NaAgLu2O4 (I-4m2) by PBEsol => conduction-band effective mass 0.32 m_0
TaSbF (P3m1) by PBE+D3(BJ) => average DOS within approximately ±0.2 eV of the Fermi level 0.369 states/eV per atom, average Fermi velocity 5.914 10⁵ m/s
AsSbSeTe₂ (R3m) by HSE06@PBE (remark: doubtful: the step to a band edge, which was taken from another method's bands, may not hold here) => calculated smallest valence-to-conduction band gap at the same k-point 0.252 eV
ordered SnS₀.₅Se₀.₅ (R3̄m), -2% (101̄0) biaxial strain by TPSS => energy relative to the unstrained structure 5.050 meV/atom, half-trace of the in-plane stress tensor (compression negative) -1.509 GPa
SnHfSr₂O₆ (C2/m) by PBE => cell length a 10.03 angstrom, lattice parameter b 5.807 angstrom, c 5.826 angstrom, ρ_calc 6.829 g/cm^3, ⟨dNN⟩ 2.171 angstrom, lattice angle β of the conventional cell 125.5 °
Re₃B (Cmcm), external pressure of 5 GPa by PET-MAD-S 1.6 (machine-learned potential) => average volume per atom 12.2 Å3/atom; vs measured: Re3B (Cmcm) at ambient pressure: volume 12.21 Å³/atom (diffraction)
BN (F4̄3m), -2.4% uniaxial strain parallel to [110] by PBE => energy relative to the unstrained structure 9.982 meV/atom, axial stress under uniaxial loading (tensile positive) -22.75 GPa
rutile NiF2 (P42/mnm) by r2SCANh => calculated smallest valence-to-conduction band gap at the same k-point 5.021 eV, highest spin magnetic moment among all atomic sites 1.776 μB; vs measured: band gap 9.0 eV, ordered moment 1.99 μB (for Ni, at a low temperature)